{"compound": "Au8Ga2Sn", "space_group": "C2/m", "method": "DFT-r2SCAN", "mean atoms-in-molecules (AIM) basin volume for Au [Å³]": 20.6, "mean atoms-in-molecules (AIM) basin volume for Ga [Å³]": 12.6, "mean atoms-in-molecules (AIM) basin volume for Sn [Å³]": 17.3}
{"compound": "HgFeCl14", "space_group": "C2", "method": "r2SCAN+rVV10", "avg. Bader charge (Hg) [e]": 0.92, "avg. Bader charge (Fe) [e]": 1.50, "avg. Bader charge (Cl) [e]": -0.17}
{"compound": "In3TaO7", "space_group": "P-1", "method": "DFT-r2SCAN", "45 component of the elastic stiffness tensor in Voigt notation [GPa]": 26.2, "46 component of the elastic stiffness tensor in Voigt notation [GPa]": -8.9, "56 component of the elastic stiffness tensor in Voigt notation [GPa]": 15.0}
{"compound": "double perovskite Sr2NiWO6", "space_group": "I4/m", "method": "r2SCAN+U", "largest spin magnetic moment in an atom-centered sphere [μB]": 1.71, "measured": "ordered moment = 1.9 μB (tetragonal B-site ordered double perovskite, for Ni, 1.5 K, neutron powder diffraction)"}
{"compound": "ordered Cs1.5K0.5CdCl4", "space_group": "P-3m1", "method": "r2SCAN+rVV10 shifted to the HSE06 gap", "threshold energy for direct absorption of 1 per micrometer [eV]": 5.55, "calculated excess of the optical onset over the energy gap [eV]": 0.02, "threshold energy for direct absorption of 10 per micrometer [eV]": 6.14, "direct absorption coefficient at 589 nm [per μm]": 0.00, "theoretical maximum power conversion efficiency of a 0.5 μm thick solar cell from direct absorption [%]": 0.0}
{"compound": "Mg2Au2Al3", "space_group": "C2/m", "method": "DFT-r2SCAN", "R(450 nm) [%]": 64, "R(550 nm) [%]": 61, "R(633 nm) [%]": 65, "R(650 nm) [%]": 65}
{"compound": "Li6Eu2P5", "space_group": "I4/mmm", "method": "DFT-r2SCAN", "saturation magnetization [T]": 0.68, "spin polarization ratio at the Fermi level [%]": 57}
{"compound": "YMg5Rh2", "space_group": "Immm", "method": "DFT-r2SCAN", "formation energy from the elements [eV/atom]": -0.4}
{"compound": "YRuO4", "space_group": "P21/c", "method": "r2SCAN shifted to the HSE06 gap", "calculated excess of the optical onset over the energy gap [eV]": 0.08, "threshold energy for direct absorption of 10 per micrometer [eV]": 2.32, "direct absorption coefficient at 589 nm [per μm]": 2.4, "theoretical maximum power conversion efficiency of a 0.5 μm thick solar cell from direct absorption [%]": 22.4}
{"compound": "K3Ce3US8", "space_group": "R-3m", "method": "r2SCAN+rVV10", "size of the spin moment per cerium atom with spin-orbit interaction included [μB]": 0.98, "size of the spin moment per uranium atom with spin-orbit interaction included [μB]": 1.78, "spin contribution to the total magnetic moment with SOC [μB per formula unit]": 4.85}
{"compound": "MgZn2Ga2", "space_group": "I4/mmm", "method": "DFT-r2SCAN", "imaginary dielectric function ε_2 (interband only) at 0.5 eV": 13, "imaginary dielectric function ε_2 (interband only) at 0.75 eV": 14, "imaginary dielectric function ε_2 (interband only) at 1 eV": 18, "imaginary dielectric function ε_2 (interband only) at 1.25 eV": 13, "imaginary dielectric function ε_2 (interband only) at 1.5 eV": 16, "imaginary dielectric function ε_2 (interband only) at 2 eV": 37}
{"compound": "Rh5ZnIn4", "space_group": "P4/mmm", "method": "DFT-r2SCAN", "avg. Bader charge (Rh) [e]": -0.65, "avg. Bader charge (Zn) [e]": 0.45, "avg. Bader charge (In) [e]": 0.70}
{"compound": "BaPd8As4", "space_group": "I4/m", "method": "DFT-r2SCAN", "imaginary dielectric function ε_2 (interband only) at 3 eV": 8.5, "imaginary dielectric function ε_2 (interband only) at 5 eV": 5.0}
{"compound": "La2IrAgZn4", "space_group": "Amm2", "method": "DFT-r2SCAN", "remark": "elastically unstable", "crystal density [g/cm^3]": 8.69}
{"compound": "TlCoAsCl6", "space_group": "P312", "method": "r2SCAN+U+rVV10", "N_V (300 K) [per cm³]": 2.9e+19, "energy separation to the next valence band of the same spin [eV]": 0.84, "energy distance to the opposite-spin VBM [eV]": 0.12}
{"compound": "V2Ni8Pt", "space_group": "C2/m", "method": "DFT-r2SCAN", "density of states at the Fermi level with spin-orbit coupling [per eV per atom]": 0.96, "cohesive energy per atom with spin-orbit coupling (SOC) [eV/atom]": 4.81}